## monoclinic Sr4Cd4Pb3Te3 (Cm, No. 8), (001) plane strained biaxially by -1.5%
PET-OMAD-S (machine-learned potential) results
average volume per atom: 31 A^3/atom

## CsRbPtCl6 (F-43m), at 8 GPa
PET-MAD-S 1.6 (machine-learned potential) results
average volume per atom: 23 A^3/atom

## rhombohedral Li2CdMn3O8 (R-3m, No. 166), (11-20) plane strained biaxially by -1.5%
MACE-MPA-0 (machine-learned potential) results
average volume per atom: 12 A^3/atom

## Sc3InN4 (C2/m), -1% biaxial strain in the (001) plane
DFT-PBE results
average volume per atom: 12 A^3/atom

## monoclinic BiGa3N4 (Pm, No. 6)
GFN1-xTB (tight binding) results
average volume per atom: 14 A^3/atom

## tetragonal Sr2Fe2OS2F2 (I4/mmm, No. 139), ↑↓↑↓ spin stacking of (101) planes
DFT-PBE results
average volume per atom: 16 A^3/atom
expt.: Sr2Fe2OS2F2 (I4/mmm): volume = 16.32 Å³/atom (293 K, diffraction)

## tetragonal TaAl (P4/mmm, No. 123)
DFT-r2SCAN results
average volume per atom: 17 A^3/atom

## tetragonal KNa3Ga6 (I4mm, No. 107)
DFT (LDA) results
average volume per atom: 23 A^3/atom

## monoclinic osmium tetroxide (OsO4) (C2/c, No. 15)
r2SCAN+D3(BJ) results
average volume per atom: 15 A^3/atom
expt.: OsO4 (C2): volume = 16.43 Å³/atom (diffraction)

## orthorhombic HfZrTi2NbN5 (Imm2, No. 44), uniaxial strain ∥ [010]: +1%
PET-OMAD-S (machine-learned potential) results
average volume per atom: 11 A^3/atom

## trigonal YGaN2 (P3m1, No. 156)
DFT-PBEsol results
average volume per atom: 15 A^3/atom

## beta-quartz silica, uniaxial strain ∥ [1-100]: +0.75%
BKS (force field) results
average volume per atom: 14 A^3/atom
expt.: unstrained SiO2 (P6222): volume = 13.23 Å³/atom (diffraction)

## tetragonal SrZn2PAs (P4mm, No. 99)
DFT-r2SCAN results
average volume per atom: 24 A^3/atom

## tetragonal Fe3Pt2Ni (P4/mmm, No. 123)
DFT-PBEsol results
remark: not the ground state
average volume per atom: 13 A^3/atom

## monoclinic CuZr (Cm, No. 8), (010) plane strained biaxially by +1%
PET-OMAD-S (machine-learned potential) results
average volume per atom: 17 A^3/atom

## BiNiO3 (R3c), spins ferromagnetic
DFT-PBE results
average volume per atom: 12 A^3/atom

## rhombohedral ZrTa3C4 (R-3m, No. 166)
DFT-PBEsol results
average volume per atom: 11 A^3/atom

## Ti5SnN6 (C2/m)
DFT-r2SCAN results
average volume per atom: 10 A^3/atom

## trigonal NbMoCN (P3m1, No. 156)
rSCAN results
average volume per atom: 11 A^3/atom

## Pb2ZrTiO6 (Pmm2), +1.5% biaxial strain in the (010) plane
DFT-PBE results
average volume per atom: 15 A^3/atom

## Ba2TaOsO6 (P4/mmm)
MACE-MPA-0 (machine-learned potential) results
average volume per atom: 14 A^3/atom

## rhombohedral In2B3N3As2 (R3m, No. 160), under 3 GPa pressure
r2SCAN+rVV10 results
average volume per atom: 12 A^3/atom

## tetragonal InScN2 (P-4m2, No. 115), (001) plane strained biaxially by -1%
SevenNet-l3i5+D3(BJ) (machine-learned potential) results
average volume per atom: 15 A^3/atom

## tetragonal Ba2AlTaSe6 (P4/mmm, No. 123)
SevenNet-0 (machine-learned potential) results
average volume per atom: 27 A^3/atom